DFT results

TiBiFe2O6 (R3) (at 9 GPa) was studied in DFT-PBE, where its D(E) averaged from about 0.2 eV below to about 0.2 eV above E_F equals 0.733 states/eV per atom and its maximum local spin moment equals 3.520 μB.
Within DFT-PBEsol, Ru₃Cu₃Al₂ (R-3m, no. 166) (same cell size and shape as Ag₃Cu₃Al₂) is found to have an average nearest-neighbour interatomic distance of 2.556 Å and a mean Ru-site bond distance (CN = 14) of 2.811 Å.
Within PET-MAD-S 1.6 (machine-learned potential), Ga₃AlO₆ (Cm, no. 8) ([010] axis strained uniaxially by +1%) is found to have a cell volume per atom of 10.3 Å³/atom.
GaB₃N₂P₂ (Pmm2, no. 25) was studied in DFT (r2SCAN), where its m_h* (harmonic average over directions) equals 0.429 m_0.
Within DFT-PBEsol, trechmannite (AgAsS₂) (ε_biax = +1% in the (0001) plane) is found to have a cell volume per atom of 20.5 Å³/atom. In the lab, unstrained AgAsS2 (R-3) shows a volume of 21.44 Å³/atom (diffraction).
Ge₂Sb₄SeTe₇ (Cm, no. 8) (-2.4% strain along the [010] axis, no transverse cell relaxation) was studied in r2SCAN+rVV10, where its energy difference ΔE with respect to the unstrained lattice equals 4.765 meV atom⁻¹ and its uniaxial stress σ (positive in tension) equals -2.135 GPa.
Within DFT-PBE, hieratite (potassium hexafluorosilicate) (ε_biax = +3% in the (001) plane) is found to have a calculated lowest direct bandgap of 6.975 eV. In the lab, unstrained K2SiF6 (Fm-3m) shows an optical gap of 9.6 eV (powder, 7.3 K, exciton peak in synchrotron VUV luminescence excitation spectrum).
Within DFT (LDA), face-centered cubic platinum is found to have a bulk modulus of 311 GPa. In the lab, it shows a bulk modulus of 278 GPa (compressibility).
Ti5Mo2C3N4 (Imm2) (+1.5% biaxial strain in the (100) plane) was studied in DFT-PBEsol, where its a-axis length equals 2.980 Å, its unit cell dimension b equals 4.315 Å, its unit cell dimension c equals 21.48 Å, its mass density equals 6.294 g/cm3, its average nearest-neighbour interatomic distance equals 2.114 Å and its shortest bond length from C to its first coordination sphere equals 2.090 Å.
Within DFT (r2SCAN), lanthanum yttrium oxide (P3m1, no. 156) is found to have a ΔH_f of -3.79 eV atom⁻¹.
fluorite-type mercuric fluoride was studied in LDA+U, where its cell volume per atom equals 13.7 Å³/atom. When it is measured, the volume is 14.17 Å³/atom (diffraction).
Within DFT-PBEsol, bcc tin is found to have a mass density of 7.507 g/cm3, an average nearest-neighbour interatomic distance of 3.243 Å, an a-axis length of 3.745 Å and a mean Sn-site bond distance (CN = 8) of 3.243 Å. Experimentally, Sn (A5, I41/amd) has a density of 7.3 g/cm³ (298 K).
Within DFT (LDA), Ir3In (Pm-3m) is found to have a calculated E_g of 0.00 eV.
Within TPSS, CdPbO₂ (P4mm, no. 99) is found to have a calculated lowest direct bandgap of 1.738 eV.
NiInSn (F-43m, no. 216) was studied in PET-OMat-S (machine-learned potential), where its Hill-averaged shear modulus G_H equals 34.57 GPa, its Young's modulus (Voigt–Reuss–Hill average) equals 90.37 GPa, its C11 equals 130.9 GPa, its C12 equals 51.66 GPa, its C44 equals 31.55 GPa and its isotropic Poisson ratio (VRH) equals 0.307.
Within PBE+U, Ba₂FeCrF₉ (P2₁, no. 4) is found to have a maximum local spin moment of 3.770 μB.
BaSrZr2O6 (P4/mmm) (+0.8% uniaxial strain along [001]) was studied in DFT (r2SCAN), where its mean lateral strain ε_lat equals -0.156 %.
Within PET-OMat-S (machine-learned potential), HfSi5N8 (R-3m) is found to have a cell volume per atom of 9.4 Å³/atom.
fluorite-type PtSn₂ (Fm-3m, no. 225) was studied in DFT (r2SCAN), where its cell volume per atom equals 22.7 Å³/atom. In the lab, it shows a volume of 22.25 Å³/atom (diffraction).
Co2Si-type dinickel germanide was studied in DFT (r2SCAN), where its D(E) averaged from about 0.4 eV below to about 0.4 eV above E_F equals 0.441 states/eV per atom.
In₂TaVO₈ (Amm2, no. 38) ([010] axis strained uniaxially by -1.2%) was studied in DFT-PBEsol, where its cell volume per atom equals 14.2 Å³/atom.
Within DFT-PBE, CoNiSn₂ (Pmm2, no. 25) ([100] axis strained uniaxially by +2.4%) is found to have a D(E) averaged from about 0.2 eV below to about 0.2 eV above E_F of 0.649 states/eV per atom, an average band velocity magnitude at E_F of 2.710 10⁵ m/s, a spin polarization ratio near the Fermi energy of -55.59 %, a maximum local spin moment of 0.445 μB, an energy difference ΔE with respect to the unstrained lattice of 0.905 meV atom⁻¹ and a uniaxial stress σ (positive in tension) of 0.299 GPa.
2H-molybdenum ditelluride (+2% equibiaxial strain in (0001), other strain components zero) was studied in rev-vdW-DF2 (remark: without LO-TO splitting), where its highest phonon wavenumber at q = 0 (without LO–TO splitting) equals 280 cm⁻¹. When unstrained MoTe2 (P63/mmc) is measured, the highest zone-centre phonon is 290 cm⁻¹ (micro-Raman).
Within DFT (LDA), Sc₃In₂Ga₃ (P-6m2, no. 187) ([0001] axis strained uniaxially by +1%) is found to have a D(E) averaged from about 0.2 eV below to about 0.2 eV above E_F of 0.855 states/eV per atom, an energy difference ΔE with respect to the unstrained lattice of 0.775 meV atom⁻¹ and a uniaxial stress σ (positive in tension) of 1.133 GPa.
Cu₂NiSn (F-43m, no. 216) was studied in PET-OMat-S (machine-learned potential), where its cell volume per atom equals 13.8 Å³/atom. As measured, Cu2NiSn (Fm-3m) has a volume of 13.26 Å³/atom (diffraction).
HfZrNi₂Sn₂ (R3m, no. 160) ([0001] axis strained uniaxially by -2%) was studied in DFT (LDA), where its m_h* (harmonic average over directions) equals 0.568 m_0, its energy difference ΔE with respect to the unstrained lattice equals 4.782 meV atom⁻¹ and its uniaxial stress σ (positive in tension) equals -4.188 GPa.
Within hybrid DFT (HSE06), ScInN2 (Pna21) is found to have a calculated E_g of 3.01 eV.
LuScAl2O6 (P4/mmm) was studied in SevenNet-0 (machine-learned potential), where its cell volume per atom equals 9.9 Å³/atom.
Al4Te2SeS (Cm) was studied in vdW-DF (remark: doubtful: the k-points may have missed a band edge, or a crossing of bands), where its calculated E_g equals 0.16 eV.
Within HSE06@PBE, CuPt-ordered InGaP₂ (R3m, no. 160) is found to have a calculated lowest direct bandgap of 1.235 eV. In experiments on it, the band gap is 1.85 eV (CuPt-ordered, 298 K, ordered alloy, smallest gap observed).
GaAlN2 (R3m) (R3m order with 12% unlike pairs) was studied in r2SCAN+rVV10 (remark: doubtful: it includes the strain energy of another functional's geometry), where its E_rel (reference: R3m ordering, 38% unlike pairs) equals 1.316 meV atom⁻¹.
Within PET-OMAD-S+D3(BJ) (machine-learned potential), In₃Al₄P₃As₄ (R3m, no. 160) is found to have a bulk modulus of 71 GPa.